DFT results

## Heusler MnCo2Si [Fm-3m]
DFT-r2SCAN results
electronic DOS in a window of about ±0.2 eV centered on the Fermi energy: 0.270 states/eV per atom
average Fermi velocity: 5.877 10⁵ m/s
spin polarization P close to the Fermi level: 99.34 %
largest local magnetic moment (spin contribution): 3.152 Bohr magnetons
measured: ordered moment = 3.57 μB (Heusler, for Mn)

## TiWO₅ [I4mm, #107], in the SnWO₅ lattice
DFT-PBE results
average nearest-neighbor distance: 1.892 Å
⟨d_NN⟩ (Ti site, 5-fold coordination): 1.963 Å

## wurtzite AlSb [P63mc]
PBE0 results
computed VBM–CBM gap: 2.17 eV
measured: AlSb (F-43m): band gap = 1.62 eV (300 K)

## HfSn₂SiO₈ [Cmm2, #35], under uniaxial strain of -1.5% in the [010] direction
DFT-PBEsol results
average volume per atom: 10.9 Å³ per atom

## SrCaSn2O6 [Fm-3m], at 2.5 GPa
DFT-r2SCAN results
a-axis length: 8.053 Å
crystallographic density D_x: 5.865 g/cm³
average nearest-neighbor distance: 2.180 Å
d_min(Ca–first shell): 2.847 Å
maximum first-shell bond length around calcium: 2.847 Å
relative change in volume ΔV/V_0: -1.421 %

## BaHg₂Si₂Te₇ [Pc, #7]
DFT (LDA) results
remark: doubtful: it includes the strain energy of another functional's geometry
formation energy per atom: -0.28 eV per atom

## ordered Si₁.₅Ge₀.₅C [P3m1, #156]
DFT (LDA) results
remark: doubtful: it includes the strain energy of another functional's geometry
formation energy per atom: 0.18 eV per atom

## GeSi₆C [Pm, #6], (010) plane strained biaxially by +2%
DFT-PBEsol results
average volume per atom: 18.1 Å³ per atom

## KNa₂CrO₃ [P4₂/mnm, #136]
PBE+U results
largest local magnetic moment (spin contribution): 2.890 Bohr magnetons

## gallium-II [I-43d, #220], (111) plane strained biaxially by -1%
DFT-PBE results
average volume per atom: 18.8 Å³ per atom
measured: unstrained Ga (Cmcm): volume = 18.68 Å³/atom (257 K, diffraction)

## SrMnSi2 [I4/mmm]
MACE-MPA-0 (machine-learned potential) results
B_0: 64 GPa

## Y₂HfTiO₇ [Cm, #8]
DFT-HSE06 results
computed minimum vertical band gap: 6.032 eV